Calculated properties

Calculations on cubic Sn2CaSrO6 (Fm-3m) with revTPSS yield a conduction-band effective mass of 0.20 m_0.
With PBE, we obtain for a free-standing 2D crystal of BiScSb2Se2Te4 (uniaxially strained by -1.5% along a shortest lattice vector) a conduction-band effective mass of 0.17 m_0.
Calculations on Sn2GeSiO8 (C2) (+1.5% uniaxial strain along [100]) with PBEsol yield an atomic volume of 16 A^3/atom.
Calculations on rhombohedral Fe12Mn2Ti3Nd2 (R-3m) with PBE yield a unit-cell edge length a of 8.718 Å and a lattice parameter c of 12.65 Å.
Calculations on Bi2VPO8 (I-4) with PET-OMAD-S (machine-learned potential) (remark: without LO-TO splitting) yield an ω_max(Γ) of 909 cm⁻¹.
With SevenNet-0+D3(BJ) (machine-learned potential), we obtain for monoclinic Mn2Cd2SeTe3 (Cm) (remark: without LO-TO splitting) an ω_max(Γ) of 220 cm⁻¹.
With PBEsol, we obtain for monoclinic Ge3Si5 (Cm) (+3% uniaxial deformation along [100], cell otherwise fixed) a calculated smallest valence-to-conduction band gap at the same k-point of 0.707 eV.
Calculations on tetragonal Ti3SrO6 (P4/mmm) with r2SCAN (remark: doubtful: it includes the strain energy of another functional's geometry) yield a ΔH_f of -3.1 eV atom⁻¹.
With PBE, we obtain for In2AlP3 (P3m1) (on the lattice of In2AlAs3) an elastic modulus C33 of 91.54 GPa, an elastic modulus C44 of 28.98 GPa, a VRH Poisson's ratio of 0.166, a polycrystalline longitudinal sound velocity of 4.766 km/s, a transverse elastic wave velocity in the polycrystal of 3.017 km/s and a Debye temperature (elastic) of 327.5 K.
Calculations on rhombohedral ScGa3O6 (R3) (using the Ga3AlO6 cell parameters) with PBE yield a calculated VBM–CBM gap of 3.8 eV.
With PBE+D3(BJ), we obtain for orthorhombic CaPbH4 (Pmn21) an average DOS within approximately ±0.4 eV of the Fermi level of 0.030 states/eV per atom.
Calculations on KLaC2O6 (Cm) (+1.5% biaxial strain in the (001) plane) with HSE06@PBE (remark: doubtful) yield a calculated smallest valence-to-conduction band gap at the same k-point of 7.914 eV.
With EAM (force field), we obtain for β′-AgMg (biaxially strained by +0.75% in the (111) plane) a lowest zone-center optical phonon frequency (negative if imaginary) of 227.0 cm⁻¹.
With PBEsol, we obtain for cubic FeMn (Pm-3m) (ε_[111] = +1.5%, uniaxial) a unit-cell edge length a of 2.780 Å, a theoretical density of 8.565 g/cm3, a mean nearest-neighbor separation of 2.398 Å, a distance from iron to the closest atom in its first coordination shell of 2.398 Å, a distance from Fe to its farthest first-shell neighbor of 2.437 Å and a mean ε_trans of -0.335 %.
With vdW-DF-C09, we obtain for tetragonal RbTlH2 (P4/mmm) a Debye temperature (elastic) of 172.6 K.
With GW (G₀W₀@PBE), we obtain for tetragonal AlBN2 (P-4m2) a calculated VBM–CBM gap of 4.5 eV.
Calculations on trigonal GaIn3Se3S (P3m1) (biaxially strained by +1% in the (0001) plane) with MACE-MPA-0+D3(BJ) (machine-learned potential) yield an atomic volume of 29 A^3/atom.
With PBE, we obtain for tetragonal Zn3Mn (P4/mmm) (biaxially strained by +0.75% in the (100) plane) a lattice parameter c of 3.691 Å, a theoretical density of 7.500 g/cm3, a mean nearest-neighbor separation of 2.669 Å, a distance from zinc to the closest atom in its first coordination shell of 2.669 Å, a distance from Zn to its farthest first-shell neighbor of 2.744 Å and a strain along the (100) plane normal of -0.606 %.
With PBE, we obtain for tetragonal Co3Rh3WNb (P-4m2) a theoretical density of 11.93 g/cm3, a mean nearest-neighbor separation of 2.606 Å, a unit-cell edge length a of 3.748 Å, a lattice parameter c of 7.551 Å and a ⟨d_NN⟩ (Nb site, 12-fold coordination) of 2.701 Å.
Calculations on rhombohedral Ni4MgS6 (R-3) with PBEsol yield an atomic volume of 14 A^3/atom.
With revPBE, we obtain for cubic PbCdLi2 (Fm-3m) an average DOS within approximately ±0.2 eV of the Fermi level of 0.354 states/eV per atom and a mean magnitude of the group velocity on the Fermi surface of 10.24 10⁵ m/s.
Calculations on monoclinic silicon dioxide (Cc) (-4.5% uniaxial deformation along [100], cell otherwise fixed) with Tersoff (force field) yield a ΔE vs. the undeformed cell of 12.46 meV atom⁻¹ and a uniaxial stress σ (positive in tension) of -5.606 GPa.
With PBEsol, we obtain for B4SbAs3 (P-43m) a modulus of rigidity (Hill average) of 112.8 GPa, a modulus of elasticity (Hill average) of 262.1 GPa, an elastic modulus C11 of 247.9 GPa, an elastic modulus C12 of 69.79 GPa and an elastic modulus C44 of 132.1 GPa.
As measured, Al0.5Ga0.5N (alloy, P63mc) has an electronic permittivity of 4.4 (film, in the basal plane, infrared ellipsometry). Calculations on trigonal AlGaN2 (P3m1) (ε_[0001] = +2%, uniaxial) with PBEsol yield a lowest zone-center optical phonon frequency (negative if imaginary) of 179.7 cm⁻¹, a direction-averaged optical dielectric constant of 5.189, a n_avg (long-wavelength limit, mean over directions) of 2.278 and a refractive index difference n_e − n_o of 0.059.